Simulation summary

MACE-MPA-0+D3(BJ) (machine-learned potential) predicts that monoclinic In8SSe5Te2 [Pm] (remark: without LO-TO splitting) has an ω_max(Γ) of 268 cm-1.

r2SCAN meta-GGA predicts that a (010)-oriented surface of orthorhombic titanium orthosilicate [Cmmm] (9.5 Å film) has an ionisation energy of 7.7 eV.

MACE-MPA-0 (machine-learned potential) predicts that PbFCl-type barium hydride chloride has an atomic volume of 24 A^3/atom. Experimentally, it has a volume of 23.29 Å³/atom (diffraction).

PBE+D2 gives an isolated sheet of rhombohedral SSeZr [R3m] (3 layers) (remark: doubtful) an ionisation energy of 6.2 eV.

DFT (PBEsol) predicts that CdBiS2Br [C2/m] has an atomic volume of 24 A^3/atom. Experimentally, CdBiS2Br (C2/m) has a volume of 24.94 Å³/atom (293 K, diffraction).

GLLB-SC gives orthorhombic Cd2SSe3Zn2 [Fmm2] an electron band mass of 0.12 m_0.

HSE06 hybrid DFT gives an isolated sheet of tetradymite-type Sb2SeTe2 (2 layers) a calculated band gap E_g of 0.6 eV. Measurements on bulk Sb2SeTe2 (R-3m) find a band gap of 0.34 eV (296 K, optical transmission).

r2SCAN meta-GGA gives tetragonal CdPbSe2 [P4/mmm] an atomic volume of 26 A^3/atom.